Simulation summary

1. PbHfO3 (Pbam): r²SCAN+rVV10 (remark: doubtful: it includes the strain energy of another functional's geometry) formation energy -2.82 eV/atom
2. trigonal Al2Co (#164): SevenNet-l3i5 (machine-learned potential) B0 145 GPa
3. orthorhombic Pb3SSe2 (100) surface (#71), 8.5 Å thick layer: HSE06 computed smallest direct gap 1.782 eV
4. xenotime yttrium(III) phosphate (#141): SevenNet-0 (machine-learned potential) formation energy -3.07 eV/atom
5. orthorhombic ordered Ga0.5Al0.5N (100) surface (#31), 4.8 Å thick layer: LDA electron affinity χ 4.23 eV
6. tetragonal ordered Hf0.5Ti0.5O2 (#119): SevenNet-0+D3(BJ) (machine-learned potential) V/N 12.8 Å^3/atom
7. tetragonal titanium monoaluminide (100) surface (#129), 9.8 Å thick layer: LDA (remark: doubtful: it includes the strain energy of another functional's geometry) E_surf 1.84 J/m²
8. orthorhombic Al3As2Sb (#36): PBEsol formation energy -0.31 eV/atom
9. NaCl-type sodium hydride (110) surface, 8.5 Å thick layer: r2SCAN extent of the slab's atomic coordinates along the surface normal 6.628 Å, shortest interatomic contact 2.291 Å
10. monoclinic zirconium(IV) oxide (010) surface, 5.2 Å thick layer: PBEsol computed E_gap 2.24 eV [observed: bulk ZrO2 (P21/c): band gap = 5.5 eV]
11. SiGe5C6 (P31m), Al substituting for Ge (site 2 of 3), 6.67% Al: GFN1-xTB (tight binding) computed largest Eg near the Fermi energy 0.875 eV, computed energy of the lowest unoccupied state relative to the highest occupied state 0.000 eV
12. monoclinic ordered Ge0.5Si0.5O2 (010) surface (#7), 14.1 Å thick layer: PBE0@PBE computed smallest direct gap 5.675 eV
13. monoclinic CoGeNiSi (100) surface (#4), 13.7 Å thick layer: PBEsol E_vac − EF 4.77 eV
14. orthorhombic ordered Sn0.5Si0.5O2 (010) surface (#18), 9.8 Å thick layer: r²SCAN+rVV10 (remark: doubtful: it includes the strain energy of another functional's geometry) E_surf 1.39 J/m²
15. monoclinic ordered Cs0.5Rb0.5H2PO4 (#6): MACE-MPA-0 (machine-learned potential) V/N 14.8 Å^3/atom
16. A-type scandium sesquioxide (0001) surface, 11.1 Å thick layer: LDA electron affinity χ 3.64 eV
17. CuS2 (Pa-3), (001) surface, 5.7 Å film: PBE computed E_gap 0.00 eV [observed: bulk CuS2 (pyrite, Pa-3): band gap = 0 eV (a metal, no gap)]
18. tetragonal CuTi (#129), ε_biaxial = -1.5%, strain plane (001): revPBE density of states within about 0.4 eV of the Fermi energy 0.561 states/eV per atom
19. MgZnO2 (R3m), (11-20) surface, 4.8 Å film: PBEsol avg. NN distance rNN 1.893 Å, extent of the slab's atomic coordinates along the surface normal 3.281 Å, shortest interatomic contact 1.848 Å
20. zinc-blende indium monobismuthide: r2SCAN cell length a 6.758 Å
21. orthorhombic BiLi9Sb2 (#71): r2SCAN mean interatomic distance between antimony and its 8 nearest neighbouring atoms 2.842 Å
22. cubic strontium titanium trioxide, point defect Y(Sr), site fraction 1/8: PBEsol (remark: doubtful) energy of substitution -0.20 eV
23. orthorhombic diantimony tritelluride (#71): PBEsol V/N 30.6 Å^3/atom [observed: Sb2Te3 (R-3m): volume = 31.24 Å³/atom (diffraction)]
24. ZnSiN2 (R3m), (11-20) surface, 6.1 Å film: HSE06@PBE electron affinity χ 3.94 eV
25. 10H-plumbous iodide: r²SCAN+D3(BJ) V/N 43.0 Å^3/atom [observed: PbI2 (R-3m): volume = 41.84 Å³/atom (diffraction)]
26. o-hafnium(IV) oxide (100) surface (#29), 5.2 Å thick layer: LDA ionization energy 7.61 eV
27. trigonal ordered Cd0.5Zn0.5S (#156): MACE-MPA-0 (machine-learned potential) formation energy -0.70 eV/atom
28. orthorhombic AlAs2Ga2Sb (100) surface (#31), 4.1 Å thick layer: PBEsol avg. NN distance rNN 2.447 Å, extent of the slab's atomic coordinates along the surface normal 2.961 Å, shortest interatomic contact 2.404 Å
29. rhombohedral ordered InSe0.5S0.5 (#160), ultrathin sheet, 4-layer-thick film: PBE+D3(BJ) (remark: doubtful) electron affinity χ 5.21 eV
30. monoclinic ordered PtGe0.5Si0.5 (010) surface (#11), 5.5 Å thick layer: LDA (remark: doubtful: it includes the strain energy of another functional's geometry) E_surf 1.56 J/m²
31. hexagonal CGeSn2 (#186): PET-OMat-S (machine-learned potential) C44 30.51 GPa, ν (Hill average) 0.298, estimated Vickers hardness (empirical correlation) 4.387 GPa, longitudinal sound speed in the polycrystalline material 4.147 km/s, polycrystalline shear wave velocity 2.226 km/s, Debye characteristic temperature from elastic data 261.0 K
32. CoCuGa3 (P3m1), (11-20) surface, 8.2 Å film: PBE avg. NN distance rNN 2.429 Å, extent of the slab's atomic coordinates along the surface normal 6.447 Å, shortest interatomic contact 2.360 Å